Measurements on unstrained BN (P63/mmc) find a volume of 9.04 Å³/atom (diffraction). hexagonal boron nitride (+1.5% uniaxial strain along [1-100]) was studied in rev-vdW-DF2, where its volume equals 9.0 Å3/atom.